Computed values

[HSE06@PBE] SiO2 (Cc), (010) surface, 13.1 Å film: calculated lowest direct bandgap = 3.568 eV; vs expt.: bulk SiO2 (P42/mnm): optical gap 8.75 eV (single crystal, 290 K, optical absorption threshold)
[GGA-PBE] GaCo, (110) film, roughly 12 Å in thickness, outermost Ga sites occupied by Hf: DOS near E_F (about ±0.2 eV) = 0.636 states/eV per atom, near-E_F spin polarization = -2.61 %, maximum spin magnetic moment on a single atom = 0.128 Bohr magnetons
[DFT-LDA] marcasite-type FeSe2 (100), 9.4 Å thick (remark: doubtful): mean nearest-neighbour (NN) spacing = 2.244 Å, film thickness (nucleus to nucleus) = 9.154 Å, minimum nearest-neighbour distance = 2.189 Å
[PBE+D3(BJ)] epsilon-Ag3Sn (Pmmn), (100) surface, 9.8 Å film: DOS near E_F (about ±0.2 eV) = 0.274 states/eV per atom